We ran DFT (r2SCAN) on La2SiI (space group R-3m) and found that its computed bandgap is 0.00 eV.

When InOF (space group Pmn21) is calculated with hybrid DFT (HSE06), the computed bandgap is 2.97 eV.

We ran hybrid DFT (HSE06) on thallium hexachlorostannate (Tl2SnCl6) (space group Fm-3m) and found that its computed bandgap is 3.46 eV.

We ran r²SCAN+rVV10 on Ba(SeH)I (space group Pnma) and found that its computed bandgap is 2.99 eV.

We ran hybrid DFT (HSE06) on Ba2LaNbO6 (space group C2/m) and found that its computed bandgap is 4.58 eV.

We ran hybrid DFT (HSE06) on Y2HfO5 (space group Cmcm) and found that its computed bandgap is 5.82 eV.

We ran DFT (r2SCAN) on LiSb(CO3)2 (space group R-3) and found that its computed bandgap is 3.60 eV.

When rubidium tribromide (RbBr3) (space group C2/m) is calculated with r²SCAN+rVV10, the computed bandgap is 1.96 eV.

When CdTe (F-43m) is measured, the band gap is 1.44 eV. We ran GW (G0W0 from r²SCAN) on zinc-blende CdTe (space group F-43m) (start: r²SCAN) and found that its computed bandgap is 1.74 eV.

We ran hybrid DFT (HSE06) on RbInSiO4 (space group Pna21) and found that its computed bandgap is 4.74 eV.

We ran hybrid DFT (HSE06) on LiAuSe (space group Cmcm) and found that its computed bandgap is 2.35 eV.

We ran hybrid DFT (HSE06) on Sb2O2ICl (space group C2/m) and found that its computed bandgap is 3.11 eV.